Calculated properties

| Compound | Symmetry | Case | measured | Theory | Remark | Computed band gap [eV] |
|---|---|---|---|---|---|---|
| CaMgSe₂ (calcium magnesium selenide) | R-3m | - | - | LMBJ | - | 3.2 |
| SrO (strontium oxide) | P6₃/mmc | - | SrO (phase not stated): band gap = 5.7 eV (indirect, approximate) | HSE06 | - | 4.5 |
| chalcopyrite AlCuTe₂ | - | - | band gap = 2.06 eV | HSE06 | - | 2.2 |
| GaAlN2 | Pmmn | +4.5% shear strain between [010] and [001] | - | DD-RSH-CAM | - | 4.0 |
| Li₂Ag₂TiSe₄ (lithium silver titanium selenide) | C222 | - | - | HSE06 | - | 2.0 |
| BaAg2SiS4 | I-42m | - | band gap = 2.32 eV (powder, diffuse reflectance) | AM05 | - | 0.9 |
| Ruddlesden-Popper TiSr₂O₄ | I4/mmm | sheared by +2.4% between the [110] and [001] axes | unstrained TiSr2O4 (I4/mmm): band gap = 3.52 eV (powder, 295 K, diffuse reflectance) | DD-r2SCANH | - | 4.3 |
| W₂Ru intermetallic | P4/mmm | - | - | HSE12 | - | 0.0 |
| Hf₂MoPd intermetallic | Fm-3m | - | - | sX-LDA | - | 0.0 |
| CoAsTe | Pmn21 | - | - | HISS | doubtful | 0.2 |
| Ga₂S₃ (gallium sulfide) | Imm2 | +1% biaxial strain in (001), no Poisson relaxation | unstrained Ga2S3 (Cc): band gap = 3.2 eV | evGW0@r2SCAN | - | 3.2 |
| ordered Si₀.₅Ge₀.₅ | P2₁ | uniaxial [100] strain of -3% | Si0.5Ge0.5 (alloy, amorphous): optical gap = 1.43 eV (film, hydrogenated a-Si,Ge:H, about 50 at.% Ge, magnetron sputtered, Tauc plot) | HSE06 | - | 1.3 |